DFT results

HgSe (mercury selenide) [Pnma], -1.5% biaxial strain in the (100) plane; DFT-LDA; average volume per atom: 24.7 Å³/atom; vs expt.: unstrained HgSe (F-43m): volume 28.07 Å³/atom (diffraction)